DFT results

Task: estimate the rev-vdW-DF2 result for 2H-MoTe2 (space group No. 194) (ε_biax = -2% in the (0001) plane).
Answer: energy relative to the unstrained structure 10.22 meV per atom and average in-plane stress (tensile positive) -3.250 GPa

Q: What does PBEsol give for B2 FeCo (space group Pm-3m)?
A: The N(E) within ~0.2 eV of EF is 0.756 states/eV per atom, the spin polarisation in the vicinity of the Fermi level is -61.77 % and the maximum spin magnetic moment on a single atom is 2.697 μ_B.
When FeCo (Pm-3m) is measured, the ordered moment is 2.8 μB (for Fe, ordered alloy, approximate, neutron diffraction and magnetization).

Task: estimate the PBE result for L21 LuCu2In (at 5 gigapascals).
Answer: lattice parameter a 6.465 angstrom, D_calc 10.25 g/cm³, mean nearest-neighbour distance 2.799 angstrom, minimum distance from In to its nearest neighbors 2.799 angstrom, maximum distance from In to its first-shell neighbors 2.799 angstrom and volume change -4.827 %
Experimentally, LuCu2In (Fm-3m) at ambient pressure has a = 6.509 Å (diffraction).

Task: estimate the PET-MAD-S 1.6 (machine-learned potential) result for Nb2Mo2CAs3 (space group P3m1).
Answer: average volume per atom 15 Å^3/atom

Q: What does PBE+rVV10L give for ordered GaTe0.5Se0.5 (space group No. 187) (5% unlike-species pairs, P-6m2 ordering) (remark: doubtful: it includes the strain energy of another functional's geometry)?
A: The formation energy is -0.4 eV atom⁻¹.

Task: estimate the PBE result for SrHfO3 (space group P4mm) (remark: doubtful).
Answer: average volume per atom 14 Å^3/atom

Q: What does GW (G0W0@LDA) give for wurtzite BP (space group P63mc)?
A: The calculated energy gap is 1.9 eV.
Experimentally, BP (zinc blende, F-43m) has a band gap of 2.0 eV.

Task: estimate the PBEsol result for a 2D form of Fe1 P1 Te3.
Answer: ionisation energy 4.7 eV